First-principles data

Compound	Space group	System	Functional	Remark	Result	measured
ZnMg3SeTe2S	Pm	-	r2SCAN+D4	-	ε_s 8	-
Ba₂CrSbO₆	Fm3̄m	biaxially strained by +1.5% in the (111) plane	r2SCAN meta-GGA	doubtful: two programs disagree under PBEsol	lowest zone-center optical phonon frequency (negative if imaginary) 124.1 1/cm	-
anorpiment (arsenic trisulfide)	P1̄	-	r2SCAN+D3(BJ)	-	V/N 25 A^3/atom	volume 24.42 Å³/atom (diffraction)
Pb₂AlNbO₆	Fm3̄m	-	MS-B86bl	-	formation energy -2.0 eV per atom	-
Ga₅P₂As₂Sb	Imm2	-	PET-OMAD-S (machine-learned potential)	without LO-TO splitting	highest phonon wavenumber at q = 0 (without LO–TO splitting) 342 1/cm	-
fluorite-type barium fluoride	-	starting from the CaF2 prototype	AFQMC	-	K_0 60 GPa	bulk modulus 57 GPa
Li4CuAsBrCl	Imm2	-	r2SCAN meta-GGA	-	hole effective mass m_h* harmonically averaged over directions 0.925 mₑ	-
CdPO2Cl	P21/m	-	r2SCAN+D4	-	lowest zone-center optical phonon frequency (negative if imaginary) -444.3 1/cm; relative permittivity ε_r (electronic contribution, averaged over directions) 3.956; direction-averaged n(0) 1.989	-